Computed values

crystal  space group  case  theory  remark  result  experiment
3R-WS2  R3m  sheet, 2 layers  r²SCAN+rVV10  doubtful  VBM depth below vacuum 5.39 eV  WS2 (R3m): ionisation energy = 5.74 eV (film, 1 layer)
(100) tetragonal rutile VO2 surface  -  11.3 Å film  HSE  -  maximum local spin moment 1.069 μB  -
ordered GeSe0.5Te0.5  P3m1, #156  point defect V_{Ge} (q = 0) (site 6 of 6), 36-atom cell, from the pure elements  LAK  doubtful: it includes the strain energy of another functional's geometry  energy of formation 0.13 eV  -
PAsO4  Pnma, #62  2D sheet, 1 layer  r²SCAN+D3(BJ)  -  average nearest-neighbour interatomic distance 1.575 angstrom; separation of the outermost nuclei along the surface normal 4.987 angstrom; unit-cell parameter a 5.073 angstrom; b 7.245 angstrom  -
(110) Heusler TiCo2Sn surface  Fm-3m, #225  6.4 Å film  GGA-PBEsol  -  magnetic moment 0.01 μ_B/atom  -
Sc4O3S3  R32  -  GGA-PBE  -  cell volume per atom 16.1 Å³/atom  -
(11-20) In2GaN3 surface  P3m1, #156  3.4 Å film  GGA-PBEsol  -  VBM depth below vacuum 5.55 eV  -
(11-20) ordered Mg0.25Zn0.75S0.5Se0.5 surface  P3m1, #156  9.8 Å film  HSE06@PBE  -  conduction band minimum below the vacuum level 3.22 eV  -
HfZrO4  I41/a  -  GGA-PBEsol  -  cell volume per atom 10.9 Å³/atom  -
Ti2NbCN2  Amm2  neutral N-on-C antisite (next to 2 Nb and 4 Ti), 24-atom cell  GGA-PBEsol  doubtful: it relaxed to a cell whose proportions differ from the given one's by over 8%  D(E) averaged from about 0.4 eV below to about 0.4 eV above EF 0.390 states/eV per atom  -
(010) Li2PdO2 surface  Immm, #71  7.6 Å film  r²SCAN  doubtful: it includes the strain energy of another functional's geometry  specific surface energy 0.75 J/m²  -
WMo3S4Se4  Pm  neutral Mo-on-Se antisite (site 2 of 4), 24-atom cell  rev-vdW-DF2  -  total spin moment per cell 2.001 μB; maximum local spin moment 1.553 μB  -
(100) ordered Ga0.8Al0.2P0.8As0.2 surface  Imm2, #44  7.8 Å film  MS2  doubtful: it includes the strain energy of another functional's geometry  specific surface energy 0.87 J/m²  -
InGaBAs3  P3m1, #156  point defect Ga_{i} (q = 0), 24-atom cell  GGA-PBEsol  -  D(E) averaged from about 0.4 eV below to about 0.4 eV above EF 0.185 states/eV per atom  -
VPtSi  -  (110) surface slab, about 8 Å thick (on the ordered crystal's own axes)  RPBE  -  D(E) averaged from about 0.2 eV below to about 0.2 eV above EF 0.704 states/eV per atom; spin polarization P close to the Fermi level 36.52 %; maximum local spin moment 1.700 μB  -
ordered In0.5Al0.5P0.5Sb0.5  P3m1, #156  -  GGA-PBE  -  unit-cell parameter a 4.252 angstrom; length of lattice vector c 7.131 angstrom; D_calc 4.381 g/cm^3; average nearest-neighbour interatomic distance 2.583 angstrom; minimum interatomic distance 2.533 angstrom  -